Simulation summary

Task: estimate the PBE result for B substituting for C in Mo3CP2 (R32) (1 in 4).
Answer: density of states within about 0.4 eV of the Fermi energy 0.415 states/eV per atom

In experiments on BaFe2As2 (122-type iron arsenide, I4/mmm), the work function is 1.8 eV ((001) face, photoemission spectroscopy).
Task: estimate the PBE result for the (101) face of tetragonal Ba122 (7.6 Å slab) (remark: doubtful).
Answer: workfunction 3.15 eV

Task: estimate the PBE result for nadorite (PbSbO2Cl).
Answer: theoretical VBM–CBM gap 1.98 eV

Q: What does SevenNet-0+D3(BJ) (machine-learned potential) give for SbI3Cl3F5 (P1, triclinic)?
A: The ΔHf is -1.25 eV atom⁻¹.

Q: What does SCAN give for Va_Sn (q = 0) in SnSi2O6 (C2, monoclinic) (supercell size: 36 atoms)?
A: The net spin magnetic moment per cell is 4 μB and the largest local spin magnetic moment μ_spin is 0.730 μB.

Q: What does PW91 give for W substituting for Mo in Mo2C (Pbcn) (6.25% W)?
A: The density of states within about 0.4 eV of the Fermi energy is 0.545 states/eV per atom.

Q: What does MACE-MPA-0 (machine-learned potential) give for AlZnScO4 (R3m, rhombohedral)?
A: The atomic volume is 11.1 Å³/atom.

Task: estimate the PET-OMAD-S (machine-learned potential) result for ordered Sc0.75In0.25N (Pmmm, orthorhombic).
Answer: ΔHf -1.50 eV atom⁻¹

Q: What does PBE give for the (111) face of nickel disilicide (Fm-3m, cubic) (15.6 Å slab)?
A: The density of states within about 0.2 eV of the Fermi energy is 0.320 states/eV per atom.

Q: What does PET-OMAD-S (machine-learned potential) give for the (001) face of copper diphosphide (P21/c, monoclinic) (6.8 Å slab)?
A: The surface energy is 1.36 J m-2.

Q: What does PBEsol give for ScAl3O6 (R3)?
A: The G_VRH is 119.7 GPa, the Hill Young's modulus EH is 303.6 GPa, the second-order elastic constant C11 is 410.1 GPa, the second-order elastic constant C12 is 171.3 GPa, the second-order elastic constant C13 is 115.1 GPa and the second-order elastic constant C33 is 356.6 GPa.

Q: What does r2SCAN give for a sheet of Y2C2IBr (Cm) (2 layers) (remark: doubtful)?
A: The workfunction is 4.35 eV.

Q: What does LDA give for the (100) face of layered perovskite TiLaKO4 (3.8 Å slab) (remark: doubtful: it includes the strain energy of another functional's geometry)?
A: The surface energy is 0.96 J m-2.

Task: estimate the PET-OMat-S (machine-learned potential) result for the (001) face of ReMo2 (Fmmm, orthorhombic) (6.6 Å slab).
Answer: surface energy 2.87 J m-2

Task: estimate the PBEsol0 result for Va_O (q = 0) (next to 1 Al and 1 Cu) in AlIn2Cu3O6 (C2/m, monoclinic) (supercell size: 36 atoms).
Answer: theoretical max. energy gap near EF 3.345 eV and theoretical energy gap between occupied and unoccupied states 3.345 eV

Task: estimate the PBEsol result for ordered Zr0.2Ti0.8N (I4/m, tetragonal).
Answer: second-order elastic constant C33 602.5 GPa and second-order elastic constant C44 152.2 GPa

Q: What does r2SCAN give for the (010) face of HgCd2STe2 (Imm2, orthorhombic) (8.9 Å slab)?
A: The electron affinity (EA) is 4.16 eV.

Q: What does PBE give for ordered Ta0.25Nb0.75As0.25P0.75 (Pmm2, orthorhombic)?
A: The ΔHf is -0.93 eV atom⁻¹.

Task: estimate the PBEsol result for Pb_Pt in L10 PdPt (P4/mmm, tetragonal) (doped with 6.25% lead and biaxially strained by -0.5% in the (001) plane).
Answer: a-axis length 2.738 Å, c-axis lattice parameter 3.963 Å, mean dopant-site bond length (CN = 12) 2.797 Å and atomic volume change ΔΩ/Ω0 1.169 %

Task: estimate the MACE-MPA-0 (machine-learned potential) result for the (100) face of BiSbTe3 (Immm, orthorhombic) (9.1 Å slab).
Answer: surface energy 0.16 J m-2

Task: estimate the PBEsol result for the (11-20) face of ordered Ga0.5Al0.5P (P3m1, trigonal) (5.8 Å slab).
Answer: electron affinity (EA) 4.66 eV

Q: What does rev-vdW-DF2 give for the (100) face of body-centered tetragonal indium (8.4 Å slab) (remark: doubtful)?
A: The density of states within about 0.2 eV of the Fermi energy is 0.393 states/eV per atom.

Q: What does HSE06 give for the (001) surface of Mg2ZnO3 (Immm) (9.1 Å film)?
A: The electron affinity (EA) is 2.50 eV.

Q: What does SCAN give for an ultrathin sheet of ordered Mo0.5W0.5S2 (Cm, monoclinic) (1L)?
A: The ionization energy is 6.02 eV.